{"compound": "tetragonal CaN4Na", "space_group": "I41/amd", "method": "PBEsol", "shear modulus μ [GPa]": 24, "Young's modulus [GPa]": 63}
{"compound": "orthorhombic Cu2Se3Ti", "space_group": "C222", "system": "temperature: 300", "method": "r²SCAN+rVV10", "r2SCAN-BTE phonon thermal conductivity at 300 K, maximised over all directions [W/mK]": 2.01, "isotope-pure κ_ph at T = 300 K, averaged over directions (BTE, r2SCAN) [W/mK]": 1.49, "τ_4ph⁻¹/τ_tot⁻¹ for heat-carrying modes (r2SCAN-BTE, T = 300 K) [%]": 22.8, "cutoff MFP giving half of the total lattice thermal conductivity at 300 K by the BTE with the r2SCAN meta-GGA [nm]": 39.6, "aa component of the lattice thermal conductivity tensor at 300 K (BTE with r2SCAN force constants) [W/mK]": 1.64, "BTE-calculated b-direction phonon thermal conductivity κ_ph at 300 K in r2SCAN [W/mK]": 2.01}
{"compound": "BaPr2Te2F4", "space_group": "I4/mmm", "system": "wavelength: 193", "method": "HSE06 with independent particles", "HSE06 absorption coefficient at 193 nm [per μm]": 96.86, "ε_∞ (HSE06-IPA)": 5.82}
{"compound": "CaGa2O4", "space_group": "P212121", "method": "PBEsol", "V/N [Å3/atom]": 11.5, "lab value": "CaGa2O4 (P21/c): volume 13.29 Å³/atom (diffraction)"}
{"compound": "orthorhombic HMoO2", "space_group": "Pmn21", "method": "r²SCAN+U", "magnetic moment per atom [μ_B/atom]": 0.00}
{"compound": "rhombohedral ordered NaSn0.5Ge0.5I1.5Br1.5", "space_group": "R3", "system": "non-spin-polarized", "method": "r²SCAN+rVV10", "V/N [Å3/atom]": 33.9}
{"compound": "orthorhombic manganese silicon nitride", "space_group": "Pca21", "method": "HSE06", "calculated energy band gap [eV]": 3.74, "lab value": "MnSiN2 (Pna21): band gap 3.5 eV (powder, diffuse reflectance)"}
{"compound": "ScZrTe3", "space_group": "Imm2", "method": "r2SCAN", "crystallographic density D_x [g/cc]": 5.87, "decomposition energy ΔE_d (compound minus competing phases) [meV/atom]": 79, "energy of cohesion [eV per atom]": 4.49, "DOS(E_F) [per eV per atom]": 0.46}
{"compound": "orthorhombic ordered MgTe0.75S0.25", "space_group": "Pmm2", "method": "r²SCAN+rVV10", "calculated min. direct gap [eV]": 2.40}
{"compound": "triclinic AlKSn5", "space_group": "P1", "system": "temperature: 900, bands: hse06, carriers: holes, doping: 19", "method": "perturbation theory (r²SCAN)", "clamped-ion permittivity ε_∞ used for AMSET transport calculations": 16.4}
{"compound": "cubic CuHf4Ni3Sn4", "space_group": "P-43m", "method": "r2SCAN", "shear modulus μ [GPa]": 81, "Young's modulus [GPa]": 202}
{"compound": "AlCTi2 MAX phase", "method": "r2SCAN", "ρ_el-ph (T = 300 K, lowest-resistivity direction) [μΩ cm]": 8.37, "ratio of the largest to the smallest principal resistivity": 3.95, "r2SCAN electron-phonon resistivity at 77 K in the Ziman approximation [μΩ cm]": 0.66, "temperature coefficient of the phonon-limited resistivity at 300 K in r2SCAN [% per K]": 0.449, "Drude relaxation time at 300 K (r2SCAN) [fs]": 28.1, "ħω_p (r²SCAN) [eV]": 3.95}
{"compound": "tetragonal nickel(II) antimonate", "space_group": "P42/mnm", "system": "(110) surface plane", "method": "r²SCAN+U", "ionization potential (IP) [eV]": 7.25}
{"compound": "cubic O7V6", "space_group": "Fm-3m", "method": "r2SCAN", "calculated energy band gap [eV]": 0.00}
{"compound": "tetragonal BaOPb2", "space_group": "P4/nmm", "method": "r²SCAN+rVV10", "calculated energy band gap [eV]": 0.00}
{"compound": "tapiolite ferrous tantalate", "method": "r²SCAN+U", "V/N [Å3/atom]": 11.6, "lab value": "volume 11.58 Å³/atom (diffraction)"}